{"formula": "dolerophanite (Cu2O(SO4))", "xc": "GGA-PBE", "E_form [eV/atom]": -0.90, "experimental value": "formation enthalpy = -927.6 kJ/mol (298 K)"}
{"formula": "hexagonal ReB2", "xc": "PBE+D3", "E_form [eV/atom]": -0.46}
{"formula": "intermetallic Fe2CoGa", "sg": "No. 216", "xc": "LDA", "E_form [eV/atom]": -0.10}
{"formula": "CrOCl", "sg": "No. 59", "xc": "GGA-PBEsol", "E_form [eV/atom]": -1.60, "experimental value": "formation enthalpy = -566.47 kJ/mol (298 K)"}
{"formula": "lutetium germanide (Lu5Ge3)", "sg": "No. 193", "xc": "rev-vdW-DF2", "E_form [eV/atom]": -0.80, "experimental value": "formation enthalpy = -745 kJ/mol, or -0.965 eV per atom (give or take 0.023, at 298 K)"}
{"formula": "thallium lead telluride (Tl4PbTe3)", "sg": "No. 140", "xc": "RPBE", "E_form [eV/atom]": -0.35}
{"formula": "intermetallic LaAu", "sg": "No. 62", "xc": "r²SCAN+rVV10, corrected for spin-orbit coupling", "E_form [eV/atom]": -0.89}
{"formula": "NaYTe4O10", "sg": "No. 133", "xc": "B3LYP", "E_form [eV/atom]": -1.62}